Calculated properties

Compound	Symmetry	System	Method	Remark	Result	experimental value
hexagonal tantalum disilicide	-	-	PW91	-	density of states within about 0.2 eV of the Fermi level 0.363 states/eV per atom	-
monoclinic Sc2FeNiO6	#14	-	r2SCAN meta-GGA	-	largest spin moment on one atom 3.950 μB	-
cubic TiTaRuCu	#216	-	PET-OMAD-S (machine-learned potential)	without LO-TO splitting	top optical phonon 215 cm-1	-
orthorhombic sodium niobate (NaNbO3)	#38	-	HSE06@PBE	-	calculated smallest direct gap 4.820 eV	NaNbO3 (Pbcm): smallest direct gap = 4.45 eV (295 K, spectroscopic ellipsometry)
monoclinic KNaH4N2	#6	-	r2SCAN meta-GGA	-	shortest distance from N to its first shell of neighbours 1.024 Å; longest distance from N to its first shell of neighbours 1.025 Å	-
trigonal CdZnS2	#156	+3% isotropic strain within the (11-20) plane	MACE-MPA-0+D3(BJ) (machine-learned potential)	-	volume 23 Å³/atom	-
orthorhombic CsAlSeTe	#69	+3% axial strain in the [010] direction	optB88-vdW	-	energy relative to the unstrained cell 2.151 meV/atom; uniaxial stress, positive in tension 0.639 GPa	-
MnO2	Fd-3m	spins ferromagnetic	WC	-	largest spin moment on one atom 2.488 μB	MnO2 (rutile, P42/mnm): ordered moment = 2.34 μB (for Mn, neutron scattering)